* GeBiSbTe4, nanosheet: DFT (PBE) electron band mass 0.11 m_e
* monoclinic ZnAl2GeN4 (Pm, no. 6), lattice parameters set to ZnAl2SnN4 values: DFT (PBE) electron band mass 0.19 m_e
* orthorhombic SrTiO3 (Imma, no. 74): DFT (PBE) electron band mass 0.61 m_e; vs experiment: SrTiO3 (phase not stated): electron mass = 4.9 m_e (5.3e+20 carriers per cm³, 4.2 K, density-of-states, all ellipsoids, n-type hydrogen-reduced, magnetic susceptibility)
* ScGa2AlN4 (Pm): DFT (PBEsol) electron band mass 0.27 m_e
* cubic Cs4SeS4 (P-43m, no. 215): DFT (PBEsol) electron band mass 2.40 m_e
* orthorhombic ZrTiN2Cl2 (Pmm2, no. 25): WC (remark: doubtful) electron band mass 0.46 m_e
* orthorhombic ordered Mo0.75W0.25S2 (Imm2, no. 44): rev-vdW-DF2 (remark: doubtful) electron band mass 0.61 m_e
* Cd3Zn2S5 (R3m), +1% uniaxial strain along [11-20]: DFT (PBE) electron band mass 0.14 m_e
* In2ScGa2AlN6 (Cm), -0.5% uniaxial strain along [001]: DFT-LDA electron band mass 0.20 m_e
* monoclinic Al2Ga2P3As (Pm, no. 6), +1.6% uniaxial deformation along [100]: r2SCAN+D4 electron band mass 0.27 m_e
* tetragonal HfGeO4 (P-421m, no. 113): PBE+U electron band mass 0.43 m_e
* YbZnS2 (R-3m), at 4 GPa: DFT (PBE) electron band mass 0.32 m_e
* trigonal GeTiO4 (P312, no. 149), ε_biax = -0.5% in the (0001) plane: AM05 electron band mass 1.67 m_e
* Al4Sb3As (Amm2): DFT (PBE) electron band mass 0.09 m_e
* GaAl2N3 (P3m1), +1.5% biaxial strain in the (10-10) plane: DFT (PBE) electron band mass 0.23 m_e
* orthorhombic ZnGeN2 (Pna21, no. 33), ε_biax = +3% in the (001) plane: DFT (PBEsol) electron band mass 0.16 m_e
* rhombohedral BaMnO3 (R3m, no. 160): optB88-vdW electron band mass 2.91 m_e
* γ-Sn3N4, at p = 3 GPa: DFT-LDA electron band mass 0.13 m_e
* cubic HgSO4 (F-43m, no. 216): PBEsol+U electron band mass 0.45 m_e
* Ga2CS (R3m): DFT (PBE) electron band mass 0.32 m_e
* ZrCl4 (P2/c): r2SCAN+D3(BJ) (remark: doubtful) electron band mass 3.13 m_e
* defect chalcopyrite CdGa2Se4 (I-4): DFT (PBE) electron band mass 0.14 m_e; vs experiment: electron mass = 0.14 m_e (single crystal, 13 K, analysis of measured exciton spectra)
* GeSi5N8 (R-3m), at 6 GPa: DFT (PBEsol) electron band mass 0.33 m_e
* tetragonal SrBaHfZrO6 (P4/mmm, no. 123): DFT (PBEsol) electron band mass 0.51 m_e
* Sc2InN3 (P-3m1), -2% uniaxial strain along [0001]: r2SCAN meta-GGA electron band mass 0.55 m_e
* rhombohedral YLuO3 (R3c, no. 161), +0.75% uniaxial deformation along [11-20]: DFT (PBEsol) electron band mass 0.44 m_e
* Pb2ZrTiO6 (P4/mmm), at 2.5 GPa: DFT (PBEsol) (remark: doubtful) electron band mass 0.74 m_e
* beta-Ge3N4, (0001) biaxial strain, ε∥ = +2%, ε⊥ = 0: r2SCAN+D3(BJ) electron band mass 0.23 m_e
* trigonal ordered CdS0.5Se0.5 (P3m1, no. 156), ε_biax = +2.25% in the (11-20) plane: DFT (PBEsol) electron band mass 0.07 m_e
* Sr3ZrTi2O9 (P4/mmm): r2SCAN meta-GGA electron band mass 0.69 m_e
* rhombohedral KLiNb2O6 (R3m, no. 160), ε_biax = +1.6% in the (0001) plane: DFT (PBE) electron band mass 1.75 m_e
* tetragonal PbZrO2Se (P4/mmm, no. 123), at p = 5 GPa: optB88-vdW electron band mass 0.13 m_e